DFT results

Q: What does PBE give for Bi₇As₃ (Cm) ((010) in-plane biaxial strain of -3%) (remark: doubtful)?
A: The density of states within about 0.2 eV of the Fermi level is 0.160 states/eV per atom.

Q: What does PBEsol give for HfTi₃Si₄ (Pmmm) ((010) in-plane biaxial strain of +4.5%) (remark: doubtful: the k-mesh, or the interpolation on it, may be too coarse)?
A: The density of states within about 0.2 eV of the Fermi level is 0.526 states/eV per atom.

Q: What does PBE give for Ta₃Se₄ (C2/m) (cell parameters taken from Ta₃Te₄)?
A: The density of states within about 0.2 eV of the Fermi level is 0.475 states/eV per atom.

Task: estimate the rev-vdW-DF2 result for HfVTe₄ (P2/m).
Answer: density of states within about 0.2 eV of the Fermi level 0.548 states/eV per atom, spin polarisation near the Fermi level 62.66 % and largest spin moment on one atom 1.439 μB

Task: estimate the WC result for Ni₆BSi₂ (P-62m).
Answer: density of states within about 0.2 eV of the Fermi level 0.442 states/eV per atom

Task: estimate the WC result for Fe2Ni (I4/mmm).
Answer: density of states within about 0.2 eV of the Fermi level 0.806 states/eV per atom, mean Fermi velocity 3.546 10⁵ m/s, spin polarisation near the Fermi level -6.49 % and largest spin moment on one atom 2.378 μB

Q: What does WC give for FePt2Cu (P4/mmm) (remark: not the ground state)?
A: The density of states within about 0.2 eV of the Fermi level is 0.746 states/eV per atom, the mean Fermi velocity is 3.744 10⁵ m/s, the spin polarisation near the Fermi level is -58.65 % and the largest spin moment on one atom is 3.151 μB.

Q: What does PBEsol give for Sb (Pm-3m) (remark: doubtful)?
A: The density of states within about 0.2 eV of the Fermi level is 0.469 states/eV per atom and the mean Fermi velocity is 16.36 10⁵ m/s.

Q: What does optB88-vdW give for VO2 (Fm-3m) (at 6 GPa)?
A: The density of states within about 0.2 eV of the Fermi level is 0.655 states/eV per atom, the mean Fermi velocity is 1.440 10⁵ m/s, the spin polarisation near the Fermi level is 100 % and the largest spin moment on one atom is 1.095 μB.

Q: What does r²SCAN give for Ag₂PdSn (Pm)?
A: The density of states within about 0.2 eV of the Fermi level is 0.358 states/eV per atom.

Task: estimate the r²SCAN result for B1-MoN (Fm-3m).
Answer: density of states within about 0.2 eV of the Fermi level 0.853 states/eV per atom

Task: estimate the r2SCAN+rVV10 result for L12 TaCo₃ (Pm-3m) ((110) in-plane biaxial strain of -0.75%).
Answer: density of states within about 0.2 eV of the Fermi level 0.690 states/eV per atom and mean Fermi velocity 3.089 10⁵ m/s

Q: What does PBEsol give for wüstite (FeO)?
A: The density of states within about 0.2 eV of the Fermi level is 0.643 states/eV per atom, the mean Fermi velocity is 3.086 10⁵ m/s, the spin polarisation near the Fermi level is -93.00 % and the largest spin moment on one atom is 3.604 μB.
As measured, it has an ordered moment of 4.03 μB (for Fe, for the composition Fe₀.₉₉O, at 8 K, by neutron diffraction, on a powder).

Q: What does LDA give for PdNi₃SiGe₃ (Pm) (uniaxial strain ∥ [100]: +3.6%, transverse dimensions constant)?
A: The density of states within about 0.2 eV of the Fermi level is 0.320 states/eV per atom and the uniaxial stress, positive in tension is 8.178 GPa.

Task: estimate the PBE result for ZrTaNbN₃ (Imm2).
Answer: density of states within about 0.2 eV of the Fermi level 0.381 states/eV per atom

Q: What does r²SCAN give for CuAl3 (C2/m)?
A: The density of states within about 0.2 eV of the Fermi level is 0.324 states/eV per atom, the mean Fermi velocity is 11.41 10⁵ m/s, the shear modulus (Hill average) is 45.65 GPa, the Young's modulus (Hill average) is 119.7 GPa, the Poisson's ratio (Hill average) is 0.311 and the longitudinal speed of sound in a polycrystal is 6.378 km/s.

Task: estimate the WC result for HfIn₃N₄ (Pm-3m) (cell parameters taken from HfTi₃N₄).
Answer: density of states within about 0.2 eV of the Fermi level 0.202 states/eV per atom

Task: estimate the r²SCAN result for InBSb2 (P-4m2) (remark: doubtful).
Answer: density of states within about 0.2 eV of the Fermi level 0.074 states/eV per atom

Task: estimate the PBEsol result for RbLaPb₂O₆ (P4/mmm) (remark: doubtful).
Answer: density of states within about 0.2 eV of the Fermi level 0.064 states/eV per atom

Q: What does PBE+rVV10L give for Ir₂GeSi (P2₁) ((001) in-plane biaxial strain of -0.75%) (remark: doubtful)?
A: The density of states within about 0.2 eV of the Fermi level is 0.118 states/eV per atom.

Q: What does PBEsol give for CoAgAl (P3m1)?
A: The density of states within about 0.2 eV of the Fermi level is 0.772 states/eV per atom, the mean Fermi velocity is 3.107 10⁵ m/s, the spin polarisation near the Fermi level is -44.37 % and the largest spin moment on one atom is 1.034 μB.

Task: estimate the PBEsol result for YTe (F-43m).
Answer: density of states within about 0.2 eV of the Fermi level 0.720 states/eV per atom and mean Fermi velocity 4.434 10⁵ m/s

Q: What does PBE+SOC give for NbSiC₂ (P-4m2)?
A: The density of states within about 0.2 eV of the Fermi level is 0.656 states/eV per atom and the mean Fermi velocity is 3.329 10⁵ m/s.

Task: estimate the PBE result for Ta₂MoSi₆ (Immm).
Answer: density of states within about 0.2 eV of the Fermi level 0.275 states/eV per atom

Q: What does r²SCAN give for Ba3Al2Sn2 (Immm) (+2.4% biaxial strain in the (001) plane, other dimensions held)?
A: The density of states within about 0.2 eV of the Fermi level is 0.320 states/eV per atom, the energy relative to the unstrained cell is 9.650 meV/atom and the mean in-plane stress, positive in tension is 1.818 GPa.

Task: estimate the PBEsol result for Ta₄WC₅ (I4/m) (uniaxial strain ∥ [001]: +1.5%).
Answer: density of states within about 0.2 eV of the Fermi level 0.357 states/eV per atom

Q: What does LDA give for MnFe₂Pt₃ (P2/m)?
A: The density of states within about 0.2 eV of the Fermi level is 0.829 states/eV per atom, the spin polarisation near the Fermi level is -12.99 % and the largest spin moment on one atom is 3.355 μB.

Task: estimate the PBE result for YbReMnSb₂ (P3m1) (remark: 4f moments left out).
Answer: density of states within about 0.2 eV of the Fermi level 0.496 states/eV per atom, spin polarisation near the Fermi level 49.13 % and largest spin moment on one atom 2.592 μB

Q: What does PBE+D3 give for La₂Cu₂Ag (P4/mbm) (cell parameters taken from La₂Cu₂In) (remark: doubtful)?
A: The density of states within about 0.2 eV of the Fermi level is 0.617 states/eV per atom.

Task: estimate the optB86b-vdW result for a two-dimensional (2D) nanosheet of PdTaNbS₆ (both in-plane lattice constants changed by +1%).
Answer: density of states within about 0.2 eV of the Fermi level 0.167 states/eV per atom

Q: What does r²SCAN give for a two-dimensional (2D) nanosheet of La₂TeI₂?
A: The density of states within about 0.2 eV of the Fermi level is 0.437 states/eV per atom.

Q: What does PBEsol give for PbAl₂SnO₆ (R32)?
A: The density of states within about 0.2 eV of the Fermi level is 0.083 states/eV per atom.